Task: estimate the LAK result for In2Al2As2SbP (P1) (ordered P1 structure with 56% unlike-atom pairs) (remark: doubtful: it includes the strain energy of another functional's geometry).
Answer: total-energy difference E − E(ordered Pm) -1.855 meV atom⁻¹

Task: estimate the rev-vdW-DF2 result for AuTlAsCl (P3m1).
Answer: formation enthalpy -0.14 eV atom⁻¹

Q: What does vdW-DF2 give for zinc-blende gallium antimonide (F-43m)?
A: The average volume per atom is 33.8 Å^3/atom.

Q: What does PBEsol+U give for MnSbO3 (C2/c) (non-spin-polarized) (remark: doubtful: it includes the strain energy of another functional's geometry)?
A: The energy relative to the FM-initialized state is 2699 meV per Mn atom.

Task: estimate the revPBE result for CsCl-type CoSi (Pm-3m).
Answer: magnetic moment 0.33 Bohr magnetons per atom

Q: What does DFT (PBE) give for Pb2SSeTe2 (C2/m) (in the Sn2SSeTe2 lattice)?
A: The calculated VBM–CBM gap is 0.00 eV.

Task: estimate the TPSS result for KSnAs (P63mc).
Answer: calculated smallest direct gap 0.607 eV

Task: estimate the PET-OMat-S (machine-learned potential) result for SnGeO4 (Pmn21) (biaxially strained by -1% in the (010) plane).
Answer: average volume per atom 11.1 Å^3/atom

Task: estimate the r2SCAN meta-GGA result for Hf2ZrSiO8 (P2) (remark: doubtful: it includes the strain energy of another functional's geometry).
Answer: formation enthalpy -3.50 eV atom⁻¹

Q: What does r²SCAN+D3(BJ) give for a two-dimensional (2D) nanosheet of Sb2SeTe2 (in-plane strain: +3.6%, biaxial)?
A: The calculated smallest direct gap is 0.916 eV.

Q: What does SevenNet-l3i5 (machine-learned potential) give for W3GaC (Pm-3m)?
A: The lowest q = 0 optical phonon frequency ν_opt (minus sign if imaginary) is -55.94 cm^-1.

Task: estimate the HSE06@PBE result for Cs4SnGeBr12 (R-3m).
Answer: calculated VBM–CBM gap 2.02 eV

Task: estimate the DFT (PBE) result for a sheet of TiSe2 (on the lattice of TiS2).
Answer: DOS within ~0.2 eV of EF 0.351 states/eV per atom

Q: What does PET-OMat-S (machine-learned potential) give for collapsed tetragonal Ca122 (I4/mmm) (biaxially strained by -2.4% in the (110) plane, cell otherwise fixed)?
A: The lowest q = 0 optical phonon frequency ν_opt (minus sign if imaginary) is 155.4 cm^-1.

Q: What does DFT-LDA give for L12 NiPt3 (Pm-3m)?
A: The magnetic moment is 0.22 Bohr magnetons per atom.

Measurements on NaMnO2 (C2/m) find a volume of 10.70 Å³/atom (diffraction).
Task: estimate the DFT (PBE) result for sodium manganese dioxide (P-1).
Answer: average volume per atom 11.2 Å^3/atom

Q: What does DFT (PBE) give for Cd2SnMgO4 (P4mm) (at 5 gigapascals)?
A: The average volume per atom is 13.8 Å^3/atom.

Q: What does DFT (PBE) give for Sr2PbTiO6 (Amm2) (remark: doubtful)?
A: The volumetric mass density is 6.084 g cm⁻³, the b lattice parameter is 5.896 Å, the unit-cell parameter c is 6.025 Å and the mean Pb-site bond distance (CN = 6) is 2.137 Å.

Q: What does DFT (PBEsol) give for InAuSb2 (P3m1)?
A: The DOS within ~0.2 eV of EF is 0.535 states/eV per atom and the mean carrier speed at the Fermi energy is 6.476 10⁵ m/s.

Task: estimate the MACE-MPA-0 (machine-learned potential) result for HfCr5CN5 (P3m1) (remark: without LO-TO splitting).
Answer: top zone-centre optical mode 555 cm^-1

In the lab, unstrained LiIrGa2 (Fm-3m) shows a volume of 13.53 Å³/atom (diffraction).
Q: What does r2SCAN meta-GGA give for Heusler LiIrGa2 (biaxially strained by +1.5% in the (001) plane)?
A: The average volume per atom is 13.8 Å^3/atom.

Task: estimate the DFT (PBE) result for magnesium hydride (Pa-3).
Answer: calculated smallest direct gap 3.498 eV

Task: estimate the DFT (PBE) result for InScAl2O6 (P21/c) (-1% biaxial strain in the (001) plane) (remark: without LO-TO splitting).
Answer: top zone-centre optical mode 776 cm^-1

Task: estimate the MACE-MPA-0 (machine-learned potential) result for InSnTe2 (P4/mmm) (biaxially strained by -0.5% in the (001) plane).
Answer: E(ε) − E(0) 0.429 meV atom⁻¹ and mean biaxial stress (tension positive) -0.435 GPa

Q: What does HSE06 hybrid DFT give for Cs2LiSbI6 (Fm-3m) (at 6 GPa)?
A: The calculated VBM–CBM gap is 1.95 eV.

Task: estimate the PW91 result for rutile hafnia.
Answer: total energy with respect to the P21/c structure 26.22 meV atom⁻¹

Q: What does PET-OMat-S (machine-learned potential) give for AgDyS2 (R-3m)?
A: The average volume per atom is 21.6 Å^3/atom.

Q: What does mBJ give for α-SnCN2H5I3 (Amm2)?
A: The calculated VBM–CBM gap is 1.18 eV.

Q: What does DFT (PBEsol) give for In2GaPAs2 (Cm) (biaxially strained by +2% in the (001) plane)?
A: The E(ε) − E(0) is 6.400 meV atom⁻¹ and the mean biaxial stress (tension positive) is 1.980 GPa.

Q: What does HSE06@PBE give for a two-dimensional (2D) nanosheet of tin(II) telluride (uniaxial strain of +1.5% in the sheet plane, transverse to the shortest primitive vector, no Poisson relaxation) (remark: doubtful: the k-points may have missed a band edge, or a crossing of bands)?
A: The calculated smallest direct gap is 0.965 eV.

Q: What does DFT (PBE) give for W4Se7S (Cm) (biaxially strained by -2% in the (001) plane)?
A: The calculated smallest direct gap is 1.155 eV.

Task: estimate the PET-OMat-S (machine-learned potential) result for Ir2Ni2GeSi (P3m1).
Answer: bulk modulus 178 GPa